Simulation summary

GW (G0W0@PBE) gives ordered WS1.5Se0.5 [No. 156] (under biaxial strain of -1% in the (0001) plane) (remark: doubtful) a calculated bandgap energy of 1.31 eV. MACE-MPA-0 (machine-learned potential) predicts that SrPbHf2O6 [No. 25] has a GH of 69.60 GPa, an E_VRH of 180.6 GPa, a Poisson's ratio (Hill) of 0.297, a longitudinal acoustic velocity (polycrystalline average) of 5.297 km s⁻¹, an isotropic aggregate VS of 2.844 km s⁻¹ and a Debye temperature from elastic constants of 388.3 K. r²SCAN predicts that W3MoS7Se [No. 156] ([1-100] axis strained by -1.5%, remaining dimensions unchanged) has a hole eff. mass (directional harmonic avg.) of 0.833 m_0. revTPSS gives CdMgC2S6 [R-3] (-0.5% biaxial strain in the (0001) plane) a hole eff. mass (directional harmonic avg.) of 1.115 m_0. r²SCAN+rVV10 gives Zn2SO4 [No. 13] a calculated direct gap Eg,dir of 3.546 eV. PET-OMat-S (machine-learned potential) gives LiIrAu [No. 74] (-2.4% [100] uniaxial strain) a volume per atom of 17.7 Å³/atom. r²SCAN+D4+SOC predicts that RbThCuS3 [Cmcm] (remark: doubtful) has a hole eff. mass (directional harmonic avg.) of 1.166 m_0. GGA-PBEsol predicts that Sr4As2O [I4/mmm] has a formation energy from the elements of -1.65 eV atom⁻¹. GLLB-SC predicts that KI [Fm-3m] has an electron effective mass m* of 0.37 m_0. Experiment gives KI (Fm-3m) an electron mass of 0.536 m_e (polaron mass, low temperature, cyclotron resonance). HSE06@PBE predicts that CdZnSSe [No. 25] (under biaxial strain of +0.8% in the (001) plane) has a calculated bandgap energy of 1.77 eV. As measured, Cd0.5Zn0.5S0.5Se0.5 (wurtzite, P63mc) has a band gap of 2.43 eV (film, 300 K, optical transmission). r²SCAN predicts that HfSnS3O [No. 8] (+2.4% [010] uniaxial strain) has a calculated direct gap Eg,dir of 0.874 eV. MACE-MPA-0+D3(BJ) (machine-learned potential) predicts that ordered Sn0.5Ge0.5F4 [No. 12] (+2% [010] uniaxial strain) has a volume per atom of 14.0 Å³/atom. r²SCAN+SOC predicts that ordered Hf0.75Ti0.25C [No. 123] (remark: doubtful: it includes the strain energy of another functional's geometry) has a formation energy from the elements of -1.07 eV atom⁻¹. GGA-PBE gives WTiO4 [No. 65] ([001] axis strained by +2.25%, remaining dimensions unchanged) a density of states at the Fermi energy of 0.687 states/eV per atom, a strain energy per atom of 6.175 meV atom⁻¹ and an axial stress under uniaxial loading (tensile positive) of 7.697 GPa. GGA-PBEsol gives HfNi6Ge3Si3 [No. 187] (under biaxial strain of -1.5% in the (0001) plane) a volume per atom of 12.3 Å³/atom. GGA-PBEsol predicts that PdPtNi2 [P2/m] has a DOS within ~0.2 eV of EF of 1.550 states/eV per atom, an average band velocity magnitude at EF of 2.585 10⁵ m/s, a spin polarization near the Fermi level of -67.36 % and a maximum local spin moment of 0.813 Bohr magnetons. GGA-PBEsol gives MgLa2ZrO6 [No. 14] (+0.75% [100] uniaxial strain) a volume per atom of 13.1 Å³/atom. MACE-MPA-0 (machine-learned potential) predicts that BaSrTi2O6 [No. 6] has a volume per atom of 12.9 Å³/atom. GGA-PBEsol predicts that an isolated sheet of ZrS2 has a calculated bandgap energy of 1.03 eV. GGA-PBEsol gives CoAu2AgSn4 [P2/m] (+0.5% uniaxial strain along [010]) a magnetic moment per atom of 0.04 μB/atom. SevenNet-0 (machine-learned potential) predicts that Cd4Hg4S7Se [No. 6] has a GH of 12.92 GPa, an E_VRH of 35.61 GPa, a Poisson's ratio (Hill) of 0.378, a longitudinal acoustic velocity (polycrystalline average) of 3.331 km s⁻¹, an isotropic aggregate VS of 1.474 km s⁻¹ and a Debye temperature from elastic constants of 164.8 K. LDA gives PdNi [R-3m] a DOS within ~0.2 eV of EF of 1.670 states/eV per atom, an average band velocity magnitude at EF of 2.866 10⁵ m/s, a spin polarization near the Fermi level of -72.99 % and a maximum local spin moment of 0.786 Bohr magnetons. r²SCAN gives GaAl2PAs2 [No. 119] (under biaxial strain of +2% in the (001) plane) a frequency of the lowest Γ-point optical mode (negative values denote imaginary frequencies) of 98.23 cm⁻¹. GFN1-xTB (tight binding) gives SnGe [C2/m] (+0.75% biaxial strain in the (001) plane) a strain energy per atom of 1.523 meV atom⁻¹ and a mean biaxial stress (tension positive) of 1.572 GPa.